CoFe (R3̄m) | MACE-MPA-0 (machine-learned potential) | volume per atom: 11.6 Å^3/atom [experimental value: CoFe (Pm-3m): volume = 11.66 Å³/atom (diffraction)]
L12 PdCu₃ | PW91 | density of states within about 0.2 eV of the Fermi energy: 0.354 states/eV per atom | Voigt–Reuss–Hill shear modulus: 49.38 GPa | Young's modulus E in the Hill approximation: 134.3 GPa | C11: 193.2 GPa | C12: 143.3 GPa | C44: 77.77 GPa
PbSi2CGe2 (P3m1) | RPBE | density of states within about 0.2 eV of the Fermi energy: 0.271 states/eV per atom
LaScO₃ (P3m1) | PBE | calculated energy band gap: 3.50 eV [experimental value: LaScO3 (Pnma): band gap = 6.0 eV (onset of optical conductivity)]
MgCdCuO₃ (Cmcm) | PET-OMat-S (machine-learned potential) | volume per atom: 12.7 Å^3/atom
ZrSe₂, 2D slab | HSE06 | EA: 4.94 eV
rock salt LaAs (Fm3̄m), ε_biax = -1.2% in the (001) plane | PBE | crystallographic density Dx: 6.104 g/cc | average nearest-neighbor distance: 3.059 angstrom | shortest As nearest-neighbour distance: 3.059 angstrom | maximum first-shell bond length around arsenic: 3.108 angstrom | out-of-plane strain ε⊥ for the (001) orientation: 0.374 %
CuAu-ordered InGaP₂ | PBEsol | crystallographic density Dx: 4.519 g/cc | average nearest-neighbor distance: 2.417 angstrom | a: 3.990 angstrom | c-axis lattice parameter: 5.689 angstrom | average P-site bond length (4 nearest neighbors): 2.452 angstrom
PrPdInO4 (I4mm) | r2SCAN | density of states within about 0.2 eV of the Fermi energy: 1.185 states/eV per atom | spin polarization P close to the Fermi level: 95.09 % | largest atomic spin magnetic moment: 1.673 μB
InGa₂AlS₆ (Cm) | PBEsol | heat of formation: -0.70 eV per atom
K₂VF₅ (C2/m) | PBE+U | a: 13.23 angstrom | lattice parameter b: 5.888 angstrom | c-axis lattice parameter: 7.482 angstrom | conventional unit-cell parameter β: 117.8 degrees
AuGaF4 (Cmmm), on the lattice of AuScF4 | PBE+D3(BJ) | electron effective mass: 0.57 m_e
Li₄Mn₄PAs₃ (P4mm) | PBE | total magnetic moment per atom: 0.00 μB per atom
Ba₃SrTa₂O₉ (P3̄m1) | HSEsol | calculated energy band gap: 4.97 eV
In₅GaAs₆ (P4̄m2), under an applied pressure of 1.5 GPa | MACE-MPA-0 (machine-learned potential) | volume per atom: 28.0 Å^3/atom
GaN (P6₃/mmc) | LDA | volume per atom: 15.0 Å^3/atom [experimental value: GaN (P63mc): volume = 11.52 Å³/atom (diffraction)]